How well do first-principles methods describe LaAg3Al2 (P6/mmm)?

Lattice constant c: calculated: r2SCAN meta-GGA 4.252 Å | experiment: 4.521 Å (diffraction)
Lattice constant a: calculated: r2SCAN meta-GGA 5.742 Å | experiment: 5.565 Å (diffraction)
Volume: calculated: GAM 20.95 Å³/atom; HSE12s 20.64 Å³/atom; rev-vdW-DF2 20.66 Å³/atom; HSE06 hybrid DFT 20.53 Å³/atom; PET-MAD-S 1.6 (machine-learned potential) 20.07 Å³/atom; r2SCAN meta-GGA 20.23 Å³/atom; GGA-PBEsol 19.69 Å³/atom; vdW-DF-cx 20.09 Å³/atom; MS-PBEl 20.16 Å³/atom; r2SCAN+SOC 20.21 Å³/atom; r2SCAN-L 20.44 Å³/atom; PET-OMat-S (machine-learned potential) 20.52 Å³/atom; DFT-LDA 19.1 Å³/atom; HSE12s+SOC 20.62 Å³/atom | experiment: 20.21 Å³/atom (diffraction)